According to PBEsol+SOC, a (0001) film of CoPd (about 8 Å thick ({111} on the underlying cubic axes), with Pt for the outermost Pd) has a density of states within about 0.2 eV of the Fermi level of 1.048 states/eV per atom, a largest spin moment on one atom of 1.825 μB and a largest orbital moment on one atom, in size of 0.104 μB. At the MACE-MPA-0 (machine-learned potential) level, Au substituting for Zn (site 3 of 5) in Zn15In (space group P-6m2) (1 in 45) shows a substitution energy of -0.54 eV. At the rigid-ion Morse (force field) level, Si2GeO6 (space group #8) shows a volume of 9.1 Å³/atom. At the PBEsol level, a (001)-oriented surface of Zr8Au (space group #139) (4.2 Å slab) (remark: doubtful) shows a density of states within about 0.2 eV of the Fermi level of 0.974 states/eV per atom. At the r2SCAN level, a Sn dopant on an Al site in TiMn2Al (space group #225) (substitution level 1/8) (remark: doubtful) shows a density of states within about 0.4 eV of the Fermi level of 0.760 states/eV per atom, a spin polarisation near the Fermi level of -28.28 %, a net spin moment of the cell of 36.72 μB and a largest spin moment on one atom of 3.232 μB. According to PET-OMAD-S (machine-learned potential), a Cd dopant on a Zn site in BaAuZn2Si (space group #107) (substitution level 1/10) has a substitution energy of 0.12 eV. According to r2SCAN, an Ir dopant on a Co site (next to 9 Co and 3 Mo) in MoCo5 (space group #189) (substitution level 1/30) (remark: doubtful) has a lattice constant a of 4.397 Å, a lattice constant c of 4.112 Å, a mean distance from the doped site to its 12 nearest neighbours of 2.563 Å and a change in volume per atom of 1.372 %. According to HISS, a 2D form of Sn3S5Se (space group #157) (2L) has a calculated smallest direct gap of 2.679 eV and a hole mass (harmonic mean over directions) of 0.445 m_e. At the SCAN+rVV10 level, Sc2RuSn (space group #123) (remark: doubtful) shows a density of states within about 0.2 eV of the Fermi level of 0.300 states/eV per atom. At the r2SCAN level, a neutral native Sc interstitial in Sc8RuCu2 (space group #2) (supercell of 33 atoms) shows a density of states within about 0.4 eV of the Fermi level of 0.769 states/eV per atom. According to HSE06, MnCo2CSn (space group #123) (remark: doubtful: the cells may be in different spin or electronic states, so their differences needn't come from the stated change) has a density of states within about 0.4 eV of the Fermi level of 0.273 states/eV per atom, a spin polarisation near the Fermi level of -40.24 % and a largest spin moment on one atom of 3.050 μB. At the BEEF-vdW level, a (11-20)-oriented surface of RaCd2P2 (space group #164) (8.8 Å slab) (remark: doubtful: it includes the strain energy of another functional's geometry) shows a surface energy of 0.58 J/m2. At the PBEsol+SOC level, Li substituting for Hf in cotunnite HfO2 (space group Pnma) (1 in 8) shows a net spin moment of the cell of 2.925 μB, a largest spin moment on one atom of 0.403 μB and a largest orbital moment on one atom, in size of 0.006 μB. According to HSEsol, ZnO (space group #61) has a calculated band gap of 2.42 eV. When ZnO (P63mc) is measured, the band gap is 3.37 eV (powder, 10 K, photoluminescence). According to HSE06, an In dopant on a Zn site in lithium niobate-type ZnGeO3 (substitution level 1/8) (remark: doubtful) has a substitution energy of 1.95 eV. According to MGGAC, ordered Sr4As0.5P2.5 (space group #82) has a density of states within about 0.4 eV of the Fermi level of 0.866 states/eV per atom.